ZrTiMn2Co2Ga2 (P-4m2), 2 + 2 superlattice
functional: PBEsol+DMFT
largest persistent d-electron local moment in the paramagnet: 1.831 μB
largest equal-time local magnetic moment of any d shell: 2.475 μB
QP mass enhancement: 2.240

CHf₂Zr₂ (P4/mmm, #123), superlattice period 1 + 1
functional: DFT-LDA
mean atomic volume: 18 Å^3/atom

AuGe₂La₂Zn (P6̄m2, #187)
functional: SOGGA11
enthalpy of formation: -0.9 eV/atom

AlSiTa (Pmn2₁, #31), superlattice period 2 + 2
functional: r²SCAN
D(E) averaged from about 0.4 eV below to about 0.4 eV above EF: 0.304 states/eV per atom

ordered SrSi₀.₅Ge₀.₅O₃ (P4/mmm, #123), superlattice period 1 + 1
functional: SevenNet-l3i5 (machine-learned potential)
mean atomic volume: 11 Å^3/atom

CaCu₂LaSi₄ (Amm2, #38)
functional: HSE
calculated band gap Eg: 0.0 eV

FeCoC (P2/m), 1 + 1 superlattice
functional: GGA-PBEsol
total magnetic moment per atom: 0.5 Bohr magnetons per atom

ordered TiPdSi₀.₅Ge₀.₅ (P2₁/m, #11), superlattice period 2 + 2
functional: GGA-PBEsol
enthalpy of formation: -0.9 eV/atom

AuSn₂ (Fm3̄m, #225)
functional: RPA@r²SCAN
remark: doubtful: it includes the strain energy of another functional's geometry
enthalpy of formation: 0.0 eV/atom
experimental value: AuSn2 (Pbca): formation enthalpy = -10.14 kcal/mol (298.15 K)

CoMg₂Zn₃ (R3̄m, #166)
functional: r²SCAN
enthalpy of formation: -0.1 eV/atom

Y2AuMg (Fm-3m)
functional: HSE
remark: doubtful: it includes the strain energy of another functional's geometry
enthalpy of formation: -0.5 eV/atom

ordered In₀.₅Ga₀.₅P₀.₅As₀.₂₅Sb₀.₂₅ (P4̄, #81), superlattice period 2 + 2
functional: N12-SX
calculated band gap Eg: 1.2 eV

Ir2SnGe (Pmma), 1 + 1 superlattice
functional: GGA-PBEsol
enthalpy of formation: -0.2 eV/atom

ZrTiMo2Mg2C2 (P3m1), 2 + 2 superlattice
functional: DFT-LDA
D(E) averaged from about 0.4 eV below to about 0.4 eV above EF: 0.708 states/eV per atom

ordered BaMo₀.₅W₀.₅O₄ (P2/c, #13), superlattice period 2 + 2
functional: PET-OMat-S (machine-learned potential)
Voigt–Reuss–Hill shear modulus: 22.82 GPa
polycrystalline Young's modulus (Hill): 60.06 GPa
Voigt-Reuss-Hill Poisson ratio ν_VRH: 0.316
vL (polycrystal): 3.972 km s⁻¹
transverse elastic wave velocity in the polycrystal: 2.060 km s⁻¹
θD^el: 264.1 K

vanadium diselenide (P3̄m1, #164)
functional: rev-vdW-DF2
mass density: 5.879 g/cm3
average nearest-neighbor distance ⟨dNN⟩: 2.483 Å
a-axis lattice constant: 3.330 Å
c-axis length: 6.142 Å
average nearest-neighbor distance around V (CN = 6): 2.483 Å
experimental value: a = 3.358, c = 6.101 Å (1T polytype, 300 K, powder X-ray diffraction)

AlGaNi₂Sn (P2/m, #10), superlattice period 1 + 1
functional: GGA-PBEsol
mean atomic volume: 15 Å^3/atom

CrFeIr2 (Pmm2), 1 + 1 superlattice
functional: RPA@r²SCAN
remark: doubtful: it includes the strain energy of another functional's geometry
enthalpy of formation: -0.2 eV/atom

Na2Sr2ZnHgBi2 (P-4m2), 3 + 3 superlattice
functional: HSE
electron effective mass m*: 0.18 m_0

indium niobate (Cmcm, #63)
functional: PET-OMAD-S (machine-learned potential)
mean atomic volume: 15 Å^3/atom
experimental value: InNbO4 (P2/c): volume = 11.96 Å³/atom (diffraction)

HfSn₂ (Cmcm, #63)
functional: PET-MAD-S 1.6 (machine-learned potential)
enthalpy of formation: -0.2 eV/atom

HgIn₄S₂Se (P2/m, #10)
functional: PET-MAD-S 1.6 (machine-learned potential)
mean atomic volume: 24 Å^3/atom

GeHgSe (Pmmn, #59)
functional: optPBE-vdW
remark: doubtful: it relaxed to a cell whose proportions differ from the given one's by over 8%
enthalpy of formation: -0.1 eV/atom

HfZrAl (Amm2), 1 + 1 superlattice
functional: GGA-PBEsol
D(E) averaged from about 0.4 eV below to about 0.4 eV above EF: 0.846 states/eV per atom

Cr2Ir2CoNi (P-1), 2 + 2 superlattice
functional: r²SCAN
average nearest-neighbor distance around Co (CN = 12): 2.549 Å

M-yttrium niobate
functional: DD-RSH-CAM
calculated band gap Eg: 6.4 eV
experimental value: band gap = 4.55 eV (monoclinic fergusonite, powder, UV-vis diffuse reflectance)

CoPdPt₆Si₄ (Pm, #6)
functional: optB88-vdW
D(E) averaged from about 0.4 eV below to about 0.4 eV above EF: 0.340 states/eV per atom

AgAsGa₃PSe₂ (Pmm2, #25), superlattice period 3 + 3
functional: HSE
mass density: 5.181 g/cm3
average nearest-neighbor distance ⟨dNN⟩: 2.439 Å
a-axis lattice constant: 3.950 Å
cell parameter along the b axis: 11.85 Å
c-axis length: 11.94 Å
average nearest-neighbor distance around As (CN = 4): 2.440 Å

Cu₃Mo₂Ni₃ (P6̄m2, #187)
functional: r²SCAN
mean atomic volume: 12 Å^3/atom

ordered Ba₀.₅Sr₀.₅Mg₃Ag₂ (Pmmm, #47), superlattice period 1 + 1
functional: PET-OMat-S (machine-learned potential)
mean atomic volume: 25 Å^3/atom

HfSc2Cu (P4/mmm)
functional: r²SCAN
D(E) averaged from about 0.4 eV below to about 0.4 eV above EF: 1.075 states/eV per atom

Au₃Mg₂Pd₃ (P2₁/m, #11), superlattice period 2 + 2
functional: r²SCAN
D(E) averaged from about 0.4 eV below to about 0.4 eV above EF: 0.349 states/eV per atom